Calculations on ZnHf3V8O24 (space group P-1) with HSE06 hybrid DFT yield a density of 4.74 g/cc.
Calculations on Mg5TeSe3S (space group P21) with DD-r2SCANH with spin-orbit coupling yield a lowest direct band-to-band transition energy minus band gap in DD-r2SCANH of 0.00 eV.
With r2SCAN meta-GGA, we obtain for tetragonal Pd8Zn4Al4H (space group P4mm) (nonmagnetic calculation) a density of 8.87 g/cc, a cohesive energy (E_coh) of 3.89 eV atom⁻¹ and a total DOS at the Fermi energy of 0.343 per eV per atom.
Calculations on monoclinic Nd2GeS (space group C2/c) with r2SCAN+rVV10 yield a mean atomic volume of 26.0 Å³/atom.
With r2SCAN meta-GGA, we obtain for tetragonal Sm2DyAu3Sb4 (space group I-42d) a G of 43 GPa and an elastic modulus of 111 GPa.
With r2SCAN meta-GGA, we obtain for Sn4SbTe2 (space group R3m) an E_form of -0.12 eV atom⁻¹.
Calculations on hexagonal LaFe3Si2 (space group P6/mmm) with r2SCAN meta-GGA yield a mean atomic volume of 15.5 Å³/atom.
With r2SCAN meta-GGA, we obtain for hexagonal Zr2Fe3Ni (space group P63/mmc) (remark: the magnetic order is undecided) a net spin moment of 0.00 μ_B/atom.
Calculations on rhombohedral Ba2LaCu4 (0001) (space group R-3m) with r2SCAN+rVV10 yield an electron work function of 2.62 eV.
With r2SCAN meta-GGA, we obtain for tetragonal ZnIn2GeN4 (space group P-4) a density of 6.58 g/cc, a decomposition energy (negative if stable) of 48 meV atom⁻¹ and a cohesive energy (E_coh) of 3.83 eV atom⁻¹.
Calculations on tetragonal RbLiO (space group P4/nmm) with optB86b-vdW yield a mean atomic volume of 15.3 Å³/atom. In experiments on RbLiO (Pnma), the volume is 17.11 Å³/atom (diffraction).
Calculations on hexagonal Zr3GaC2 (space group P63/mmc) with r2SCAN meta-GGA yield a density of 6.46 g/cc, a decomposition energy (negative if stable) of 0 meV atom⁻¹, a cohesive energy (E_coh) of 6.77 eV atom⁻¹ and a total DOS at the Fermi energy of 0.24 per eV per atom.